Computed values

According to r²SCANh, chalcopyrite ZnSnAs₂ (I4̄2d) (under 1.5 GPa) has a calculated smallest direct gap of 0.718 eV. When ZnSnAs2 (I-42d) at ambient pressure is measured, the band gap is 0.7 eV (polycrystal, thermal gap from Arrhenius slope of high-temperature conductivity).

According to PBE+D3, Mg4HgO5 (Immm) has an energy of formation of -2.19 eV per atom.

According to PBEsol, tetragonal KCdSb (P4/nmm) ((001) biaxial strain, ε = -3%) (remark: doubtful: the k-mesh, or the interpolation on it, may be too coarse) has a lowest optical phonon at the zone centre (negative if imaginary) of 34.13 cm⁻¹.

At the rev-vdW-DF2 level, rhombohedral BeSnCTe (R3m) shows a density of states within about 0.2 eV of the Fermi level of 0.565 states/eV per atom and a mean Fermi velocity of 7.066 10⁵ m/s.